DFT results

Within r²SCAN, monoclinic Zn3Mg3S2Te3Se (Cm) is found to have a harmonic average of the effective mass of holes over crystal directions of 0.526 m0, a maximum zone-centre vibrational frequency of the computational cell of 330.1 cm-1 and an alloy formation enthalpy from the Cm parent compounds Mg3Zn3S2Te4 and Mg3Zn3S2Se4 of 17.29 meV atom⁻¹.
AlB2-type CaSi2 (P6/mmm) was studied in r²SCAN, where its volume equals 20.3 Å^3/atom. Experiment gives CaSi2 (P-3m1) a volume of 22.25 Å³/atom (diffraction).